Calculated properties

AMSET without the carriers' screening of phonons (r2SCAN's bands fitted to HSE06's, with spin-orbit coupling) predicts that SrAlGeH [P3m1] (temperature: 300, bands: hse06, carriers: holes, doping: 19) has a mobility of holes at 300 K by AMSET of 95 cm²/(V s), a mobility of holes at 300 K by AMSET along the second-best axis of 118 cm²/(V s), a share of polar phonons in the pure crystal's scattering of holes at 300 K of 92 %, a rate at which polar phonons scatter holes in the pure crystal at 300 K of 33.0 per ps, a mobility with 10¹⁹ holes per cm³ at 300 K by AMSET of 57 cm²/(V s) and a conductivity with 10¹⁹ holes per cm³ at 300 K by AMSET of 91 S/cm. r2SCAN gives Re3BeAlSi4 [Cm] a formation energy of -0.45 eV per atom. r2SCAN+rVV10 gives chalcopyrite ZnGeAs2 [I-42d] a lowest optical vibration at Γ of 73 cm⁻¹ and a highest vibration at Γ, with the longitudinal shift of 286 cm⁻¹. r2SCAN+rVV10 gives Hg3O2(NO3)2 [R-3m] a change of the mean refractive index with pressure of 14.96 10⁻³ per GPa, a largest stress-optic coefficient of 23.3 per TPa, a largest acousto-optic figure of merit for longitudinal sound of 21.62 10⁻¹⁵ s³/kg and a largest Brillouin figure n⁷p²/ρv of 433.4 10⁻⁹ m² s/kg. PBEsol predicts that MgNb2MoH4 [P4/mmm] has a logarithmic mean energy of the phonons that couple of 33.9 meV, a London penetration depth without defects of 60 nm, a coherence length without defects of 283 nm, a spread of the superconducting gap over the Fermi surface of 92 % and a product of λ and the phonons' mean square energy of 2381 meV². r2SCAN+D4 gives P2S3 (diphosphorus trisulfide) [C2] a formation energy of -0.18 eV per atom. When P2S3 (phase not stated) is measured, the formation enthalpy is -80 kJ/mol. r2SCAN predicts that MgAl6Si4 [R-3c] has a width of the hyperbolic range of photon energy of 0.00 eV, a chroma C* of 1, a lightness L* of 93, a redness a* of -1, a yellowness b* of 1 and a least plasma energy over polarisations of 3.74 eV. r2SCAN+rVV10 gives anatase-type stannic oxide (remark: without LO-TO splitting) a highest zone-center phonon frequency of 756 cm⁻¹. When SnO2 (P42/mnm) is measured, the highest zone-centre phonon is 781 cm⁻¹ (Raman). r2SCAN+rVV10 gives SrSiN2 [I-42d] a formation energy of -1.41 eV per atom. r2SCAN+rVV10 gives Zn3AsBr3 [Pm] a density of 4.54 g/cm³, an energy above competing phases of 0 meV/atom and a cohesive energy of 2.52 eV/atom. r2SCAN+rVV10 gives Ba2PCl [R-3m] a mean electron effective mass of 0.48 electron masses. r2SCAN predicts that Li2CdSe2 [R3m] has a difference 1/ε∞ − 1/ε0 behind the cooling of 0.0860. r2SCAN gives Li15Cu8As6 [R-3m] (wavelength: 633, thickness: 10) a redness a* less yellowness b* of -5. r2SCAN predicts that AcNiSn [Pnma] has a volume of 24.3 Å³ per atom. r2SCAN predicts that Na2NiSe2 [Cmc21] has a calculated least direct gap of 1.05 eV. PBEsol predicts that La2LuTh [P-3m1] has a formation energy of 0.06 eV per atom. rev-vdW-DF2 gives Sr2Bi2IBr [P4mm] a formation energy of -1.32 eV per atom. r2SCAN predicts that Sr4H4I3Br [P4mm] has an electronic permittivity by r2SCAN of 3.97. PBEsol gives CsTaB2O6 [Amm2] a volume of 14.6 Å³ per atom. When CsTaB2O6 (Pmn21) is measured, the volume is 14.41 Å³/atom (diffraction). r2SCAN predicts that CoSn-type NiIn has a calculated band gap of 0.00 eV. r2SCAN+rVV10 predicts that Tl3SbS3 [R3m] has a density-of-states mass of the electrons of 1.96 mₑ, an electron mass in the lightest direction of 0.44 mₑ, an electron mass in the heaviest direction of 0.55 mₑ, an electrons' distance to the next band at their edge of 0.79 eV, a density-of-states mass of the holes of 1.30 mₑ and a hole mass in the lightest direction of 0.44 mₑ. Measurements on it find an electron mass of 0.12 m_e (10 K, from exciton line shapes in wavelength-modulated reflection) and a hole mass of 0.196 m_e (light holes, 10 K, from exciton line shapes in wavelength-modulated reflection). a learned potential, harmonic, on a structure that the potential relaxed and DFT didn't gives Ni2BeZn2 [I4/mmm] (element: Be) a lowest optical phonon at Γ (negative if imaginary) by a learned potential of 95 cm⁻¹, a highest phonon at Γ without the LO shift by a learned potential of 479 cm⁻¹, a lowest phonon among the waves that double the cell (negative if imaginary) by a learned potential of 50 cm⁻¹, a most imaginary phonon (negative, or 0 if there is none) by a learned potential of 0 cm⁻¹, a top of the phonon spectrum by a learned potential of 480 cm⁻¹ and a mean phonon frequency by a learned potential of 230 cm⁻¹. r2SCAN+rVV10 predicts that LaCuSb2 [P4/nmm] has a spin polarisation of the current, negative for the minority spin of 0.0 %, a root-mean-square Fermi velocity of 7.91 10⁵ m/s, a lowest plasma frequency of any direction of 1.50 eV, a resistivity times mean free path of 21.0 10⁻¹⁶ Ω m², a resistivity times mean free path, along the best axis of 15.1 10⁻¹⁶ Ω m² and a resistivity times mean free path, along the worst axis of 93.1 10⁻¹⁶ Ω m². PBE0 predicts that V2O5 (vanadium(V) oxide) [Pmmn] has a volume of 13.8 Å³ per atom. In the lab, it shows a volume of 12.65 Å³/atom (diffraction).